Task: estimate the HSE06 result for LuY2O4Br (R-3m).
Answer: mean atomic volume 16.3 Å3/atom

Task: estimate the r²SCAN result for the yttrium manganese iron oxide Y<sub>4</sub>MnFe<sub>3</sub>O<sub>12</sub> (P2<sub>1</sub>/c).
Answer: mean atomic volume 11.2 Å3/atom

Q: What does r²SCAN+U give for the neodymium nickel gallium oxide Nd<sub>2</sub>NiGaO<sub>6</sub> (P-1)?
A: The mean atomic volume is 11.4 Å3/atom.

Q: What does r²SCAN give for the iron chromium sulfide FeCrS<sub>2</sub> (P-3m1)?
A: The mean atomic volume is 15.0 Å3/atom.

Task: estimate the r²SCAN+rVV10 result for the barium magnesium nitride Ba<sub>3</sub>MgN (P6<sub>3</sub>/mmc).
Answer: mean atomic volume 38.4 Å3/atom

Task: estimate the r²SCAN+U result for Rb<sub>2</sub>ZrF<sub>6</sub> (rubidium hexafluorozirconate) (Fm-3m).
Answer: mean atomic volume 19.0 Å3/atom
When Rb2ZrF6 (P-3m1) is measured, the volume is 17.60 Å³/atom (diffraction).

Task: estimate the r²SCAN result for TlCu(SO4)2 (P-3).
Answer: mean atomic volume 13.6 Å3/atom

Task: estimate the r²SCAN result for C<sub>6</sub>P<sub>2</sub>O<sub>5</sub> (C2).
Answer: mean atomic volume 12.7 Å3/atom

Q: What does r²SCAN give for Cs<sub>2</sub>KZrOF<sub>5</sub> (I4mm)?
A: The mean atomic volume is 20.1 Å3/atom.

Q: What does r²SCAN give for the Th-Hf-Pt compound ThHfPt<sub>2</sub> (Pnma) (treated as non-magnetic)?
A: The mean atomic volume is 21.5 Å3/atom.

Task: estimate the HSEsol result for the sodium aluminum telluride NaAlTe<sub>2</sub> (I-42d).
Answer: mean atomic volume 33.0 Å3/atom

Task: estimate the r²SCAN+rVV10 result for Li4SrBi2 (R-3m).
Answer: mean atomic volume 24.3 Å3/atom

Task: estimate the r²SCAN result for the barium iron rhenium oxide Ba<sub>2</sub>FeReO<sub>6</sub> (Fm-3m).
Answer: mean atomic volume 13.1 Å3/atom

Task: estimate the r²SCAN+rVV10 result for AgBiSe<sub>2</sub> (silver bismuth selenide) (Fd-3m).
Answer: mean atomic volume 24.4 Å3/atom
As measured, AgBiSe2 (R-3m) has a volume of 24.77 Å³/atom (diffraction).

Q: What does r²SCAN give for the barium rhenium nitride BaReN<sub>2</sub> (P4/mmm)?
A: The mean atomic volume is 16.9 Å3/atom.

Q: What does HSEsol give for Al<sub>2</sub>Se<sub>3</sub> (aluminum selenide) (Cmc2<sub>1</sub>)?
A: The mean atomic volume is 23.1 Å3/atom.
Experimentally, Al2Se3 (Cc) has a volume of 24.63 Å³/atom (diffraction).

Task: estimate the r²SCAN result for the cobalt gallium selenide CoGa<sub>2</sub>Se<sub>4</sub> (I-4).
Answer: mean atomic volume 23.9 Å3/atom

Q: What does r²SCAN give for Th<sub>2</sub>USb<sub>2</sub>As<sub>3</sub> (P4/nmm)?
A: The mean atomic volume is 26.7 Å3/atom.

Task: estimate the r²SCAN result for RbSr2Nb3O10 (P4/mmm).
Answer: mean atomic volume 14.7 Å3/atom
In experiments on it, the volume is 14.48 Å³/atom (diffraction).

Task: estimate the PBE result for B1 potassium iodide.
Answer: mean atomic volume 46.3 Å3/atom
In experiments on KI (Fm-3m), the volume is 43.78 Å³/atom (diffraction).

Q: What does r²SCAN+rVV10 give for GdWO<sub>3</sub>N (Cc)?
A: The mean atomic volume is 12.8 Å3/atom.

Task: estimate the r²SCAN result for aluminum titanium oxide (AlTiO3) (No. 148).
Answer: mean atomic volume 9.5 Å3/atom

Q: What does r²SCAN+rVV10 give for the rubidium strontium bromide RbSr<sub>2</sub>Br<sub>5</sub> (I4/mcm)?
A: The mean atomic volume is 32.1 Å3/atom.

Q: What does r²SCAN give for the cobalt aluminum oxide CoAlO<sub>3</sub> (R-3)?
A: The mean atomic volume is 8.5 Å3/atom.

Q: What does PBE give for the Ce-Ni-Sn compound CeNiSn (Pnma)?
A: The mean atomic volume is 21.5 Å3/atom.
When it is measured, the volume is 21.77 Å³/atom (diffraction).

Q: What does r²SCAN give for Na<sub>2</sub>SrMg(PO<sub>4</sub>)<sub>2</sub> (P2<sub>1</sub>/c)?
A: The mean atomic volume is 11.6 Å3/atom.
In experiments on it, the volume is 11.61 Å³/atom (diffraction).

Q: What does r²SCAN+D4 give for the lutetium telluride Lu<sub>3</sub>Te<sub>4</sub> (C2/m)?
A: The mean atomic volume is 30.6 Å3/atom.

Task: estimate the r²SCAN result for tetragonal Ba<sub>2</sub>YCu<sub>3</sub>O<sub>6</sub>.
Answer: mean atomic volume 14.7 Å3/atom
Experimentally, it has a volume of 14.75 Å³/atom (diffraction).

Task: estimate the r²SCAN result for the lithium beryllium gallium fluoride Li<sub>3</sub>Be<sub>2</sub>Ga<sub>2</sub>F<sub>13</sub> (P3).
Answer: mean atomic volume 11.7 Å3/atom

Task: estimate the r²SCAN result for the zirconium tantalum molybdenum carbide Zr<sub>6</sub>Ta<sub>3</sub>Mo<sub>2</sub>C<sub>9</sub> (I4mm) (treated as non-magnetic).
Answer: mean atomic volume 12.8 Å3/atom

Task: estimate the r²SCAN+U result for the potassium nickel oxide KNiO<sub>2</sub> (C2/m).
Answer: mean atomic volume 11.8 Å3/atom

Q: What does HSE06+D3 give for the Cs-Bi compound CsBi (P2<sub>1</sub>2<sub>1</sub>2<sub>1</sub>)?
A: The mean atomic volume is 45.4 Å3/atom.